Computed values

We ran r2SCAN+D3(BJ) on BiSbSeTe2 in C2/m and found that its volume is 31.9 Å³ per atom.
We ran MACE-MPA-0 (machine-learned potential) on Co2Ni2Cu4Al7 in P3m1 and found that its volume is 14.1 Å³ per atom.
We ran PBEsol on ordered Zr<sub>0.25</sub>Ti<sub>0.75</sub>N in Pm-3m (+2% uniaxial strain along [001]) and found that its density of states within about 0.2 eV of the Fermi level is 0.420 states/eV per atom, its energy relative to the unstrained cell is 5.294 meV/atom and its uniaxial stress, positive in tension is 9.046 GPa.
We ran HSE06@PBE on RbLiPb2Cl6 in P4/mmm (on the lattice of CsLiPb2Cl6) and found that its theoretical smallest direct gap is 2.242 eV.
We ran r2SCAN on Mn2HgSn in Pmmm (remark: not the ground state; doubtful: it includes the strain energy of another functional's geometry) and found that its formation energy is 0.10 eV per atom.
When YCo5 in P6/mmm is calculated with PBEsol, the volume is 13.1 Å³ per atom. In experiments on YCo5 (P6/mmm), the volume is 13.88 Å³/atom (diffraction).
When hafnium orthosilicate in F-43m (-3.6% uniaxial strain along [111]) is calculated with PBE+D3(BJ), the lowest optical phonon at the zone centre (negative if imaginary) is -65.37 cm⁻¹ and the mean electronic relative permittivity is 2.249. When unstrained HfSiO4 (phase not stated) is measured, the electronic permittivity is 3.8.
When HfPtNi<sub>2</sub>Si<sub>4</sub> in Pm is calculated with PBEsol, the lattice constant a is 5.050 Å, the lattice constant b is 3.481 Å, the lattice constant c is 6.705 Å, the density is 8.773 g/cm³, the mean distance to the nearest neighbour is 2.351 Å and the β of the conventional cell is 104.3 °.